Calculated properties

* Cs2Ga2O(BO3)2 (P-31c, #163): r2SCAN shear modulus 22 GPa, Young's modulus of elasticity 57 GPa
* CoRhGa2 (P4/mmm, #123): r2SCAN volume per atom 12.6 Å³ per atom
* GaSbTe (Pnma): r2SCAN theoretical energy gap 0.39 eV
* Rb4BaCaH8 (Pmna, #53): PBEsol ΔSCF, scaled to measurement (remark: in a strongly distorted host) estimated lowest 4f→5d absorption energy of Ce³⁺ 1.66 eV
* WO3 (P-42_1m, #113): r2SCAN+U theoretical density 6.73 g/cm3, energy relative to competing phases 9 meV/atom [measured: WO3 (P21/c): density 7.29 g/cm³ (298 K)]
* ThSe (Fm-3m): r2SCAN+rVV10 net magnetization 0.00 Bohr magnetons per atom
* Zr2B2C (R-3m, #166): r2SCAN bulk elastic modulus 233 GPa
* Sc2InO(061) (Cmcm, #63): r2SCAN+rVV10 surface energy σ 1.41 J m-2
* AlSeF7 (P-1, #2): rev-vdW-DF2 volume per atom 14.7 Å³ per atom
* ErMgAg (P-62m, #189): r2SCAN (remark: 4f moments left out) net magnetization 0.00 Bohr magnetons per atom
* Mg3V2O8 (P4332), ion: Cu, by: interstitial, directions: 1: a search for hops corrected in HSE06 (with a learned potential, which alone relaxed some or all structures) HSE06-calculated migration energy Em of Cu_i along the easiest route 2.31 eV
* TiMnFe4Si2 (P4/mmm): r2SCAN net magnetization 0.00 Bohr magnetons per atom
* Li2B3C3 (P6_3/mcm, #193): r2SCAN shear modulus 81 GPa, Young's modulus of elasticity 203 GPa
* LaAgSe (P63/mmc): r2SCAN net magnetization 0.00 Bohr magnetons per atom
* Y3Ni13Ru2(021) (Cmmm, #65): r2SCAN surface energy σ 2.18 J m-2
* half-Heusler LiZnAs (F-43m, #216): G0W0 from r2SCAN (with r2SCAN's spin-orbit coupling added) theoretical lowest direct G₀W₀ quasiparticle gap including SOC 1.62 eV, theoretical ΔEg (direct minus fundamental, SOC-corrected G0W0) 0.00 eV
* KTl3Cl4 (Im-3m, #229): r2SCAN+rVV10 theoretical density 6.09 g/cm3, energy relative to competing phases 9 meV/atom, cohesive energy Ec 3.13 eV atom⁻¹
* AgGa6Br6Cl5 (P1, #1): evGW0 theoretical energy gap 3.05 eV
* SiO2 (R-3m): r2SCAN theoretical energy gap 5.95 eV [measured: SiO2 (phase not stated): band gap 9.0 eV (indirect)]
* MnFe2Ge2 (Pmma, #51): r2SCAN shear modulus 71 GPa, Young's modulus of elasticity 175 GPa
* CuCr2O7(100) (C2/c, #15): r2SCAN+U+rVV10 surface energy σ 0.33 J m-2
* RbHgF3 (Pnma, #62): r2SCAN r2SCAN electronic dielectric constant 2.78
* Al2TeO6 (P-31m, #162): HSE06 net magnetization 0.00 Bohr magnetons per atom
* Mg3Ni5Pt(10-10) (P6_322, #182): r2SCAN surface energy σ 1.76 J m-2
* Li4Ge(C6H4O2N)(C6H4O3N)3·4H2O (P1, #1): r2SCAN+D4 theoretical density 1.67 g/cm3, energy relative to competing phases 284 meV/atom
* Ba16CuHf3O24(211) (P-1, #2): r2SCAN surface energy σ 0.75 J m-2
* Rb3CrSe4(210) (Pnma, #62): r2SCAN+rVV10 surface energy σ 0.32 J m-2
* CsHf4O7N (Cm, #8): r2SCAN ΔEf -3.28 eV atom⁻¹
* Fe2PdCu(210) (P4mm, #99): r2SCAN surface energy σ 2.01 J m-2
* InAlAs2 (P-4m2, #115): r2SCAN bulk elastic modulus 66 GPa
* Ho2(SeO3)3 (P6_3/m, #176): r2SCAN+rVV10 (remark: 4f moments left out) net magnetization 0.00 Bohr magnetons per atom
* Sr3LaTi4O12 (Im-3, #204): r2SCAN theoretical density 5.43 g/cm3, energy relative to competing phases 1 meV/atom, cohesive energy Ec 6.60 eV atom⁻¹, DOS(EF) 0.21 per eV per atom